Calculated properties

| crystal | symmetry | case | experimental value | method | remark | result |
|---|---|---|---|---|---|---|
| TiPdGe | No. 189 | (0001) in-plane biaxial strain of +3.6%, no out-of-plane cell relaxation | - | r²SCAN-L | - | density of states within about 0.2 eV of the Fermi level 0.447 states/eV per atom; energy relative to the unstrained cell 38.83 meV/atom; mean in-plane stress, positive in tension 10.06 GPa |
| Sr₂NiCuSb₂ | No. 187 | -1.2% (0001) biaxial strain | - | DFT (r2SCAN) | - | density of states within about 0.2 eV of the Fermi level 0.466 states/eV per atom; energy relative to the unstrained cell 3.546 meV/atom; mean in-plane stress, positive in tension -1.982 GPa |
| TeO2 | C2 | - | TeO2 (P41212): optical gap = 3.69 eV (from a Tauc plot for an indirect gap, at room temperature, by diffuse reflectance, on a powder) | DD-PBE0 | - | calculated band gap 4.3 eV |
| Ti₂Cr | No. 63 | at p = 8 GPa | - | DFT (PBEsol) | without LO-TO splitting | highest zone-center phonon 284 cm⁻¹ |
| SrZnB₂O₅ | No. 5 | - | - | hybrid DFT (HSE06) | - | calculated smallest direct gap 6.053 eV |
| Ti2AuB2 | Cmmm | - | - | hybrid DFT (HSE06) | - | density of states within about 0.2 eV of the Fermi level 0.257 states/eV per atom |
| YRhNiB2C | I-4m2 | - | - | SevenNet-l3i5 (machine-learned potential) | - | elastic constant C44 32.97 GPa; Poisson's ratio (Hill average) 0.388; longitudinal speed of sound in a polycrystal 6.069 km/s; transverse speed of sound in a polycrystal 2.596 km/s; elastic Debye temperature 384.7 K |
| MgInAlO₄ | No. 160 | ε_[0001] = +1%, uniaxial | - | DFT (r2SCAN) | - | lowest optical phonon at the zone centre (negative if imaginary) 123.8 cm⁻¹; mean lattice thermal conductivity at 300 K 26.71 W/(m K); lattice thermal conductivity across the c axis at 300 K 30.52 W/(m K); lattice thermal conductivity along the c axis at 300 K 19.09 W/(m K); mean lattice thermal conductivity at 300 K with a single isotope of each element 26.90 W/(m K) |
| TaW₃ | No. 63 | - | - | BEEF-vdW | - | density of states within about 0.2 eV of the Fermi level 0.369 states/eV per atom |
| Na₂HgBr₂Cl₂ | No. 65 | - | - | hybrid DFT (HSE06) | doubtful: it includes the strain energy of another functional's geometry | energy of mixing from Na2HgBr4 and Na2HgCl4 in the Cmmm structure -12.33 meV/atom |
| K₂Na₂SeTe | No. 99 | - | - | DFT (LDA) | - | electron effective mass 0.22 electron masses |
| Li₂CrO₂ | No. 164 | - | - | r²SCAN+rVV10 | not the ground state | density of states within about 0.2 eV of the Fermi level 0.240 states/eV per atom; spin polarisation near the Fermi level 66.36 %; largest spin moment on one atom 2.595 μB |
| BaCrF₆ | No. 166 | +1% (0001) biaxial strain | unstrained BaCrF6 (R-3m): volume = 13.83 Å³/atom (diffraction) | DFT (PBEsol) | - | volume 14 Å³ per atom |
| AgAlS2 | P-4m2 | at 1.5 GPa | AgAlS2 (P3m1) at ambient pressure: volume = 18.14 Å³/atom (diffraction) | DFT (r2SCAN) | - | volume 21 Å³ per atom |
| Ti₄ZrS₅Se₅ | No. 156 | - | - | DFT (LDA) | - | density of states within about 0.4 eV of the Fermi level 0.356 states/eV per atom |
| Ti₂NbGe₃ | No. 187 | - | - | DFT (PBEsol) | - | volume 16 Å³ per atom |
| In₃Al₂P₂Sb₃ | No. 160 | ε_[11̄00] = -1.5%, uniaxial | - | DFT (r2SCAN) | - | volume 29 Å³ per atom |
| Zr4AlC2P | P-6m2 | - | - | DFT (LDA) | - | volume 16 Å³ per atom |
| Nb₂Ag | No. 69 | constrained to the Nb₂Cu lattice | - | SevenNet-0 (machine-learned potential) | - | lowest optical phonon at the zone centre (negative if imaginary) 73.83 cm⁻¹ |
| MnP-type nickel germanide | - | ε_[001] = -2%, uniaxial | - | DFT (PBEsol) | - | lowest optical phonon at the zone centre (negative if imaginary) 107.4 cm⁻¹ |
| LaAlSeS | No. 6 | -0.8% (001) biaxial strain | - | HISS | - | calculated smallest direct gap 1.663 eV; energy relative to the unstrained cell 1.277 meV/atom; mean in-plane stress, positive in tension -1.081 GPa |
| ordered AlAs₀.₅Sb₀.₅ | No. 160 | - | - | PET-MAD-S 1.6 (machine-learned potential) | - | shear modulus (Hill average) 32.01 GPa; Young's modulus (Hill average) 81.07 GPa; elastic constant C11 103.4 GPa; elastic constant C12 35.56 GPa; elastic constant C13 31.05 GPa; elastic constant C33 118.4 GPa |
| InGaCdO₄ | No. 160 | constrained to the InGaZnO₄ lattice | - | evGW0@r²SCAN | - | calculated smallest direct gap 2.669 eV |
| HfIr3 | Pm-3m | at 2 GPa | - | vdW-DF-cx | without LO-TO splitting | highest zone-center phonon 182 cm⁻¹ |
| VRh₃ | No. 221 | +1.5% strain along the [111] axis, no transverse cell relaxation | - | HSE12 | - | calculated band gap 0.0 eV |
| Ta₂NbIr | No. 225 | - | - | DFT (PBEsol) | - | density of states within about 0.2 eV of the Fermi level 0.447 states/eV per atom; mean Fermi velocity 3.561 10⁵ m/s; Drude plasma energy (mean over directions) 3.597 eV; resistivity times mean free path, ρλ (mean over directions) 21.30 10⁻¹⁶ Ω m² |
| Y₂CBr₂ | No. 166 | +3.6% shear, axes [112̄0] and [0001] | - | r²SCAN+D3(BJ) | - | energy relative to the unstrained cell 0.897 meV/atom; shear stress 0.331 GPa |
| CdHgZnSe₃ | No. 44 | - | - | hybrid DFT (HSE06) | - | calculated band gap 1.1 eV |
| CuAu-ordered copper gallium diselenide | - | - | CuGaSe2 (I-42d): volume = 21.76 Å³/atom (293 K, diffraction) | hybrid DFT (HSE06) | - | volume 22 Å³ per atom |
| Nb₂Ni₂GeSi | No. 99 | - | - | MACE-MPA-0 (machine-learned potential) | without LO-TO splitting | highest zone-center phonon 387 cm⁻¹ |
| Ge₃C | No. 166 | (0001) in-plane biaxial strain of +2.4%, no out-of-plane cell relaxation | - | DFT (PBEsol) | - | density of states within about 0.2 eV of the Fermi level 0.093 states/eV per atom; energy relative to the unstrained cell 12.87 meV/atom; mean in-plane stress, positive in tension 4.781 GPa |
| Al₄Te₄BrClI₂ | No. 1 | - | - | rVV10 | - | calculated band gap 1.6 eV |